| compound | symmetry | expt. | functional | remark | result |
|---|---|---|---|---|---|
| caesium silver indium chloride double perovskite | Fm3̄m | a = 10.469 Å (213 K, diffraction) | B3LYP | - | lattice parameter a 10.794 Å |
| 312 MAX phase Ti₃GeC₂ | - | - | revPBE+D3 | - | elastic modulus C33 370 GPa; elastic modulus C44 162 GPa; elastic modulus C66 146 GPa |
| CaAl2Si2O7(OH)2·H2O | Cmcm | a = 5.85, b = 8.79, c = 13.122 Å (295 K, diffraction, on the paper's own axes) | optB88-vdW | - | lattice parameter a 5.854 Å; length of lattice vector b 8.863 Å; unit cell dimension c 13.207 Å |
| tetragonal lanthanum cobalt germanide LaCoGe₃ | I4mm | - | r²SCANh | - | net magnetic moment μ 0.0 Bohr magnetons per atom |
| tetragonal NdTe₂ (neodymium ditelluride) | P4/nmm | - | r²SCAN-L | - | formation energy -1.4 eV atom⁻¹ |
| Si2ON2 | Cmc21 | formation enthalpy = -887.5 kJ/mol, or -1.84 eV/atom (sinoite, 298.15 K) | optB86b-vdW | - | formation energy -1.7 eV atom⁻¹ |
| spinel Cr₂ZnSe₄ | - | ordered moment = 3 μB (for Cr, 4.2 K) | rVV10 | - | spin magnetic moment μS on the chromium atom 2.80 μB |
| wurtzite silver monoiodide | - | formation enthalpy = -14.9 kcal/mol (hexagonal) | vdW-DF-cx | - | formation energy -0.1 eV atom⁻¹ |
| wolframite-type nickel tungsten oxide | - | a = 4.599, b = 5.661, c = 4.907 Å (powder, on the paper's own axes) | revTPSS | - | lattice parameter a 4.579 Å; length of lattice vector b 5.657 Å; unit cell dimension c 4.906 Å; β angle 89.78 degrees |
| Sr2CdGe2OS6 | P-421m | - | vdW-DF3-opt2 | - | formation energy -1.3 eV atom⁻¹ |
| perovskite neodymium scandium oxide | - | NdScO3 (Pnma): optical gap = 5.52 eV (extrapolated as a direct edge, at an unstated temperature, by spectroscopic ellipsometry, on a film) | r²SCAN+rVV10 | 4f levels left out | calculated band gap Eg 4.9 eV |
| rhombohedral ReCl₃ (trirhenium nonachloride) | R3̄m | volume = 26.13 Å³/atom (diffraction) | PET-OMATPES (a learned potential that was trained on r²SCAN), at its own relaxed structure and not DFT's | - | mean atomic volume 27 Å³ per atom |
| rock-salt barium monoselenide | - | zone-centre TO phonon = 100 cm⁻¹ | rVV10 | - | TO phonon wavenumber at the Brillouin zone centre 108 cm^-1 |
| orthorhombic TbMnO₃ (terbium manganite) | Pnma | - | r²SCAN | in its own antiferromagnetic order; 4f moments left out | net magnetic moment μ 0.0 Bohr magnetons per atom |
| FeSO4 | Pnma | - | HSE06+D3 | D3 may have made this false; in its own antiferromagnetic order | net magnetic moment μ 0.0 Bohr magnetons per atom |
| trigonal Ca(OH)₂ (calcium dihydroxide) | P3̄m1 | C33 = 33.6 GPa (portlandite, single crystal, Brillouin spectroscopy), C44 = 12 GPa (portlandite, single crystal, Brillouin spectroscopy), C66 = 36.3 GPa (single crystal, Brillouin scattering) | LAK | - | elastic modulus C33 56.8 GPa; elastic modulus C44 15.9 GPa; elastic modulus C66 39.3 GPa |